First-principles data

DySBr in Pmmn by r2SCAN+D4 -> volume 29.5 Å³ per atom
dibarium nitride in #166 by r2SCAN+D3 -> volume 34.8 Å³ per atom [experiment: volume 35.03 Å³/atom (293 K, diffraction)]
cesium tetrachloropalladate(II) in #123 by r2SCAN+rVV10 -> volume 36.0 Å³ per atom [experiment: volume 36.76 Å³/atom (diffraction)]
Mo2CsSbO8 in #27 by r2SCAN meta-GGA -> volume 17.3 Å³ per atom
NaGeNS in Pmn21 by r2SCAN+rVV10 -> volume 16.3 Å³ per atom
Cu3LiN in #221 by r2SCAN meta-GGA -> volume 11.5 Å³ per atom
ThCu2Sn2 in P4/nmm by r2SCAN meta-GGA -> volume 20.8 Å³ per atom
HfCs2SeS2 in #63 by r2SCAN+rVV10 -> volume 33.6 Å³ per atom
InBaNaAs2 in #36 by HSE06 hybrid DFT -> volume 27.9 Å³ per atom
Mg2AuAl3 in R-3m by r2SCAN meta-GGA -> volume 17.9 Å³ per atom
PbAs2O6 in P-31m by r2SCAN meta-GGA -> volume 12.7 Å³ per atom
Zr3KC2O2 in #166 by r2SCAN meta-GGA -> volume 13.7 Å³ per atom